First-principles data

compound	symmetry	case	method	remark	result	measured
InSc3O6	Cm	-	WC	-	harmonic mean of the directional hole effective masses 2.899 m0	-
AlSb	Cm	initial structure: P1	PET-MAD-S 1.6 (machine-learned potential)	-	volume 23.4 Å^3/atom	AlSb (F-43m): volume = 28.86 Å³/atom (diffraction)
PtPd3Si4	Pm	+3.6% (010) biaxial strain	DFT (r2SCAN)	-	N(E) within ~0.2 eV of E_F 0.271 states/eV per atom; ΔE vs. the undeformed cell 20.43 meV/atom; ⟨σ_∥⟩ (tension positive) 5.596 GPa	-
RuFe2Pd	P4/mmm	+0.75% (100) biaxial strain	DFT (PBEsol)	not the ground state	unit cell dimension c 5.928 angstrom; ρ_calc 10.17 g/cc; average nearest-neighbor distance 2.546 angstrom; shortest Fe–X distance (X in the first shell) 2.523 angstrom; maximum first-shell bond length around iron 3.120 angstrom; perpendicular strain ε_⊥ along the (100) normal -1.287 %	-
Ta2S5	P2/m	at a pressure of 3 GPa	hybrid DFT (HSE06)	-	calculated band gap 0.00 eV	-
LaNbSe4	I41/a	-1% (001) biaxial strain	PET-MAD-S 1.6 (machine-learned potential)	-	ΔE vs. the undeformed cell 1.341 meV/atom; ⟨σ_∥⟩ (tension positive) -0.758 GPa	-
EuCu3Al7	R-3c	-	PBE+U	-	magnetic moment per atom 0.66 Bohr magnetons per atom	-
ZrMoN2	R-3m	-	DFT (PBE)	without LO-TO splitting	highest Γ-point phonon frequency 527 1/cm	-